Calculated properties

1. YBr2Cl in P1: rev-vdW-DF2 calculated smallest direct gap 4.047 eV
2. Ag2In2Te3Se in C2: DFT-HSE06 hole mass (harmonic mean over directions) 0.206 m_e, energy of mixing from AgInTe2 and AgInSe2 in the I-42d structure 6.643 meV/atom
3. Ge2S2SeTe in P3m1: DFT (LDA) density of states within about 0.2 eV of the Fermi level 0.433 states/eV per atom
4. TaNb2W2Mo in Cmmm: DFT (LDA) calculated band gap 0.00 eV
5. MnCo3 in Pm-3m: DFT (LDA) formation energy -0.01 eV/atom
6. CdMgSTe in Pmm2: DFT-r2SCAN (remark: without LO-TO splitting) highest zone-center phonon 316 cm-1
7. Sc2MnAuC in P4/mmm, at 6 GPa: AM05 (remark: not the ground state) magnetic moment 0.40 μB/atom
8. kotulskite (PdTe) in P63/mmc, uniaxial strain ∥ [1-100]: +1.2%: DFT-HSE06 calculated band gap 0.00 eV [experimental value: unstrained PdTe (P63/mmc): band gap = 0 eV (a metal, no gap)]
9. ZrGa2 in P6/mmm, applied [0001]–[11-20] shear of +1.5%: DFT-r2SCAN mean distance to the nearest neighbour 2.564 Å, shortest distance from Ga to its first shell of neighbours 2.361 Å, longest distance from Ga to its first shell of neighbours 2.362 Å
10. AlB3N3P in R3m: DFT-r2SCAN lowest optical phonon at the zone centre (negative if imaginary) 151.1 cm⁻¹
11. HfW2TiSi4 in Pm: r2SCAN+SOC density of states within about 0.2 eV of the Fermi level 0.289 states/eV per atom
12. LaScPS in R3m, on the lattice of LaYPS: DFT-HSE06 density of states within about 0.2 eV of the Fermi level 0.345 states/eV per atom, mean Fermi velocity 6.439 10⁵ m/s
13. Ta3Mo5 in Amm2: DFT (LDA) density of states within about 0.2 eV of the Fermi level 0.554 states/eV per atom
14. Mg3ZnCd in Imm2, at 0.5 GPa: DFT (LDA) density of states within about 0.2 eV of the Fermi level 0.311 states/eV per atom
15. CdZn3Se3Te in Pmm2, uniaxial strain ∥ [010]: -1.2%: DFT-HSE06 calculated smallest direct gap 1.679 eV, energy relative to the unstrained cell 0.786 meV/atom, uniaxial stress, positive in tension -0.810 GPa
16. CrMoPd8 in P4/m: r2SCAN+rVV10 (remark: not the ground state) formation energy -0.10 eV/atom